Simulation summary

| formula | space group | case | method | remark | result | measured |
|---|---|---|---|---|---|---|
| K4ZnAsP | R3m | +1.5% uniaxial strain along [11-20] | PBE0@PBE | - | computed energy gap 2.10 eV | - |
| Ti6GaAs | P-6m2 | -1% biaxial strain in the (0001) plane | RPBE | - | average DOS within approximately ±0.2 eV of the Fermi level 0.890 states/eV per atom | - |
| hcp rhodium metal | No. 194 | - | DFT-PBE | without LO-TO splitting | ω$_{max}$(Γ) 236 cm^-1 | - |
| PdNiGe | P4/nmm | +3% biaxial strain in the (001) plane | DFT-r2SCAN | - | average DOS within approximately ±0.2 eV of the Fermi level 0.173 states/eV per atom | - |
| Ga$_{2}$In$_{6}$Te$_{7}$S | No. 38 | under an applied pressure of 3 GPa | DFT-PBE | - | average volume per atom 28.2 Å³ per atom | - |
| Ni$_{3}$Ru$_{2}$Ta$_{2}$Si$_{8}$ | No. 160 | (0001)-plane biaxial strain: +1.5%, cell clamped out of plane | DFT-PBEsol | - | computed energy gap 0.00 eV | - |
| NiPdGeSi | No. 99 | - | DFT-PBE | - | average volume per atom 14.0 Å³ per atom | - |
| arsenic pentafluoride | No. 87 | +1% biaxial strain parallel to (001) | DFT (LDA) | - | average volume per atom 11.7 Å³ per atom | unstrained AsF5 (P63/mmc): volume = 15.42 Å³/atom (diffraction) |